Compound & Space group & System & Method & Remark & Result & measured \\
\hline
Mo & Im-3m & +1% uniaxial strain along [111] & DFT-PBE & - & electronic DOS in a window of about ±0.2 eV centered on the Fermi energy 0.616 states/eV per atom; mean Fermi speed 8.072 10⁵ m/s; intraband plasma frequency ω_p (isotropic average) 8.774 eV; basal-plane Drude plasma energy ħω_p 8.756 eV; intraband plasma frequency ω_p (E ∥ c) 8.810 eV; ρ_0λ averaged over transport directions 5.925 10⁻¹⁶ Ω m² & Mo (Im-3m): product of resistivity and mean free path = 6.2 10⁻¹⁶ Ω m² (film, 295 K, by Fuchs' model, Fuchs-Sondheimer fit of resistivity against thickness); unstrained Mo (Im-3m): plasma energy = 7.46 eV (Drude fit by eye to infrared optical constants), plasma energy = 7.46 eV (by Drude fit to optical constants), plasma energy = 5.78 eV (from infrared Drude fit, optical) \\
blue gold (In₂Au) & - & at 2 GPa & LAK & - & electronic DOS in a window of about ±0.2 eV centered on the Fermi energy 0.281 states/eV per atom; mean Fermi speed 13.18 10⁵ m/s & - \\
Al & Fm-3m & +2% uniaxial strain along [001] & vdW-DF & - & average volume per atom 17.2 Å3/atom & unstrained Al (Fm-3m): volume = 16.41 Å³/atom (diffraction) \\
TaVMoP3 & P-6 & - & PET-OMAD-S (machine-learned potential) & without LO-TO splitting & highest optical phonon frequency at Γ 404 cm^-1 & - \\
211 MAX phase AlTi₂C & - & - & DFT (r2SCAN) & - & average volume per atom 13.9 Å3/atom & - \\
TaTiGe₂ & P4/mmm, #123 & - & MACE-MPA-0 (machine-learned potential) & - & average volume per atom 16.4 Å3/atom & - \\
thortveitite-type indium disilicate & - & - & PET-OMAD-S (machine-learned potential) & - & average volume per atom 12.1 Å3/atom & volume = 11.89 Å³/atom (300 K, diffraction) \\
L21 SnPt₂Sc & - & - & DFT-PBEsol & - & wavenumber of the lowest-lying optical phonon at the Brillouin zone centre (negative if imaginary) 39.53 cm^-1 & - \\
antifluorite magnesium silicide & - & - & DFT-PBE & - & formation energy -0.12 eV atom⁻¹ & formation enthalpy = -67 kJ/mol \\
B4P3N & Cm & - & GFN1-xTB (tight binding) & - & computed band gap 1.22 eV & - \\
α-germanium telluride & R3m, #160 & - & DFT-PBEsol & - & average volume per atom 26.1 Å3/atom & GeTe (Fm-3m): volume = 27.16 Å³/atom (diffraction) \\
C40 VSi2 & P6222 & - & DFT-PBEsol & without LO-TO splitting & highest optical phonon frequency at Γ 426 cm^-1 & - \\
ordered Sn₀.₅Ge₀.₅O₂ & Cmmm, #65 & - & DFT-PBEsol & - & K_0 210 GPa & - \\
L12 hafnium trialuminide & - & - & PET-OMAD-S (machine-learned potential) & - & K_0 106 GPa & - \\
zinc-blende GaP & F-43m & at 0.5 GPa & DFT-PBEsol & - & C44 67.90 GPa; polycrystalline Poisson's ratio ν (Hill average) 0.248; longitudinal acoustic velocity (polycrystalline average) 6.160 km/s; transverse acoustic velocity v_T in polycrystalline form 3.568 km/s; Debye characteristic temperature from elastic data 434.6 K & GaP (F-43m) at ambient pressure: Poisson's ratio = 0.305 (298 K), longitudinal speed of sound = 6.32 km/s (298 K), transverse speed of sound = 3.75 km/s; GaP (cubic, F-43m) at ambient pressure: C44 = 70.5 GPa (single crystal); GaP (sphalerite, F-43m) at ambient pressure: Debye temperature = 446 K \\
zinc-blende ZnS & F-43m & +1.5% uniaxial strain along [111] & GW (G0W0@PBE) & - & computed E_g (direct) 3.299 eV & unstrained ZnS (sphalerite, F-43m): band gap = 3.67 eV \\